Calculations on ZrV2C2 (Immm) with PET-MAD-S 1.6 (machine-learned potential) yield an average volume per atom of 12.5 Å^3/atom.
With r2SCAN, we obtain for Ag2Ga2STe3 (P1) (P1 order with 58% unlike pairs) an average volume per atom of 28.3 Å^3/atom.
Calculations on Ca4PtAg (C2/c) (+1.6% biaxial strain in the (001) plane) with PET-OMat-S (machine-learned potential) yield an average volume per atom of 31.2 Å^3/atom.
Calculations on BaPbCl4 (P4/mmm) with SCAN yield an average volume per atom of 30.4 Å^3/atom.
Calculations on C10H10AuN2S8 (P-1) with rev-vdW-DF2 yield an average volume per atom of 13.2 Å^3/atom. In the lab, C10H10AuN2S8 (P-1) shows a volume of 13.30 Å³/atom (150 K, diffraction).
With MACE-MPA-0 (machine-learned potential), we obtain for Sr3Pb5O8 (Cm) an average volume per atom of 18.9 Å^3/atom.
Calculations on LiNbO3-type MgTiO3 (R3c) (+1% biaxial strain in the (0001) plane) with HSE06 yield an average volume per atom of 10.3 Å^3/atom. In experiments on unstrained MgTiO3 (R-3), the volume is 10.25 Å³/atom (diffraction).
Calculations on In3AlAs2Sb2 (P-4m2) with mBEEF yield an average volume per atom of 29.9 Å^3/atom.